Computed values

compound; symmetry; case; method; calculated E_g [eV]; measured
Ir1 Mg1 Zn2; I-4m2, #119; -; HSE06; 0.00; -
ordered Cd0.2Mg0.8S0.2Te0.8; Imm2, #44; -; r2SCAN+rVV10; 2.16; -
Al1 Ga1 N1 P1; P3m1, #156; +1.5% uniaxial strain parallel to [0001]; HSE03; 0.00; -
AlB4P3As2; R3m; at 3 GPa; revPBE0; 1.51; -
C2 V2 Zr1; R-3m, #166; -; vdW-DF3-opt1; 0.00; -
Ta5Nb2; R-3m; -; HSE06; 0.00; -
Cd2 K2 O1 Se2; C2/m, #12; (010) plane strained biaxially by -1.5%; PBEsol; 1.38; -
In2Ga3N5; I-4m2; at 2 GPa; TASK; 1.37; In2Ga3N5 (alloy, P63mc): band gap = 2.05 eV (film, optical transmission)
PtCoO2 delafossite; -; pressurized to 15 GPa; HSE12s; 0.00; PtCoO2 (delafossite 3R, R-3m) at ambient pressure: band gap = 0 eV (metallic, no gap)
Ba1 Br6 Cs2 Mn1; P-3m1, #164; -; PBEsol; 1.84; -
Al1 Ga2 Ti1; I-4m2, #119; in the ZrGa2Al lattice; HSE06; 0.00; -
Ni1 Ru1 Ta1 Zn1; Pmmm, #47; -; HSE06; 0.00; -